At the MEAM (force field) level, Fe5Mn3 (No. 35) shows a volume of 12.0 Å³ per atom.
At the SevenNet-0 (machine-learned potential) level, La4As2O3 (No. 187) shows a volume of 22.8 Å³ per atom.
According to r2SCAN+D3(BJ), Be2CsBO3F2 (No. 155) has a volume of 13.4 Å³ per atom. In experiments on it, the volume is 13.58 Å³/atom (293 K, diffraction).
At the LAK level, Al5W (No. 182) shows a volume of 15.1 Å³ per atom.
At the revTPSS level, ZrTi3O8 (Immm) (+2% biaxial strain in the (001) plane) shows a volume of 11.6 Å³ per atom.
At the GGA-PBEsol level, SnSi2CGe2 (P3m1) shows a volume of 19.5 Å³ per atom.
At the DFT-LDA level, K3Cl2I (P-6m2) (at 4 GPa) shows a volume of 27.7 Å³ per atom.
According to SevenNet-0 (machine-learned potential), Pt3Fe2 (No. 166) ((0001) plane strained biaxially by -1.5%) has a volume of 13.5 Å³ per atom.
According to DFT-LDA, rock-salt VC ((001) plane strained biaxially by +1%) has a volume of 8.7 Å³ per atom. Experimentally, unstrained VC (Fm-3m) has a volume of 9.14 Å³/atom (diffraction).
According to GFN1-xTB (tight binding), CSi3 (Pmn21) has a volume of 16.1 Å³ per atom.
At the MACE-MPA-0 (machine-learned potential) level, WSnAg2S6 (No. 146) shows a volume of 21.3 Å³ per atom.
At the PBE+D3(BJ) level, AuO2 (No. 63) ([100] axis strained uniaxially by +1.6%) shows a volume of 13.9 Å³ per atom.